Computed values

Within DFT-PBE, hcp iridium (+1.5% biaxial strain in the (11-20) plane) is found to have a V/N of 15 A^3/atom. As measured, unstrained Ir (Fm-3m) has a volume of 14.15 Å³/atom (diffraction).
Within DFT-PBE, Co6CuSn4 in R-3m is found to have a lattice parameter a of 5.321 Å and a c-axis lattice parameter of 20.11 Å.
Within DFT-PBE, SnGe2SeTe2 in Imm2, orthorhombic (+1.2% biaxial strain in the (001) plane) is found to have an E_strained − E_unstrained of 2.150 meV/atom and an average of the two in-plane principal stresses (tension taken as positive) of 1.044 GPa.
Within MS2, niccolite (nickel monoarsenide) is found to have a DOS within ~0.2 eV of E_F of 0.460 states/eV per atom.